- Cu2YbSi2 (I4/mmm): r2SCAN (remark: doubtful: the average over energy may be far from the value at the Fermi level itself, and can even change the other way) near-Fermi-level density of states (DOS, window half-width ≈ 0.2 eV) 1.111 states/eV per atom
- SrCaSc4O8 (F-43m), +1.5% biaxial strain in the (110) plane: r2SCANh computed E_gap 5.08 eV
- PdAuSb (F-43m): PET-OMat-S (machine-learned potential) (remark: without LO-TO splitting) maximum zone-center phonon frequency (no LO-TO splitting) 143 cm^-1
- PdIn (P63/mmc): r2SCAN a-axis length 4.075 Å, lattice constant c 5.630 Å, theoretical density 9.075 g/cm³, mean nearest-neighbor separation 2.742 Å
- R-niobium pentoxide (C2/m), -2% uniaxial strain along [001]: SG4 mean electronic dielectric constant ε_∞ 5.401, n_∞ (orientational average) 2.324 [observed: unstrained Nb2O5 (B, C2/c): refractive index = 2.64 (at 632.8 nm)]
- AlGaBeTe4 (I-4), +1.6% biaxial strain in the (001) plane, other dimensions held: PET-MAD-S 1.6+D3(BJ) (machine-learned potential) (remark: without LO-TO splitting) maximum zone-center phonon frequency (no LO-TO splitting) 432 cm^-1
- ordered Sc0.5In0.5N (R3m): PBEsol cell volume per atom 14.8 Å^3/atom
- ordered AgZnInSe1.5S1.5 (P1): SevenNet-0+D3(BJ) (machine-learned potential) cell volume per atom 24.2 Å^3/atom
- BaCaCu2Ga2 (P-3m1): PBEsol ρ_0 × λ (∥ c) 54.17 10⁻¹⁶ Ω m²
- In6Ir (P4/mmm), -2% biaxial strain in the (001) plane: r2SCAN+D3(BJ) (remark: doubtful) energy relative to the unstrained structure 4.350 meV atom⁻¹
- Y4C2SbP (P-6m2): r2SCAN theoretical density 5.256 g/cm³, mean nearest-neighbor separation 2.649 Å, a-axis length 3.689 Å, lattice constant c 14.28 Å, mean distance between the yttrium site and the 3 closest atoms 2.524 Å
- ordered Mg0.25Cd0.25Hg0.5Se (I-42m), +1.6% uniaxial strain along [100], other dimensions held: GW (G₀W₀@r2SCAN) computed direct gap E_g,dir 1.027 eV
- VW (P-3m1), 3 + 3 superlattice: HSE06 computed E_gap 0.00 eV
- VMg2O4 (C2/m): optB86b-vdW+U magnetic moment 0.14 Bohr magnetons per atom
- SrPd2SnP (I4mm): AM05 near-Fermi-level density of states (DOS, window half-width ≈ 0.2 eV) 0.446 states/eV per atom
- ZrTiO4 (Pc): TASK computed direct gap E_g,dir 3.828 eV [observed: ZrTiO4 (alloy, Pbcn): band gap = 3.65 eV (diffuse reflectance at room temperature)]
- Sn6NiCoRe4 (Immm): SevenNet-0 (machine-learned potential) cell volume per atom 20.0 Å^3/atom
- TiTaNbRh (F-43m): PET-OMAD-S (machine-learned potential) (remark: without LO-TO splitting) maximum zone-center phonon frequency (no LO-TO splitting) 226 cm^-1
- Al2CuLiSeTe3 (P1): HSE06 computed E_gap 2.56 eV
- AlInSe2Te (Cm): r2SCAN+rVV10 formation enthalpy -0.62 eV/atom
- GaLiSi2O6 (C222): sX-LDA computed direct gap E_g,dir 6.307 eV
- magnesium tetraphosphide (MgP4) (P2_1/c), at 5 GPa: PBEsol (remark: without LO-TO splitting) maximum zone-center phonon frequency (no LO-TO splitting) 497 cm^-1
- LaSeCl (Pnma): r2SCAN static relative permittivity 18.5
- potassium fluoroselenite (KSeO2F) (P2_1/m), -0.8% uniaxial strain along [100]: MACE-MPA-0 (machine-learned potential) wavenumber of the lowest-lying optical phonon at the Brillouin zone centre (negative if imaginary) 46.19 cm^-1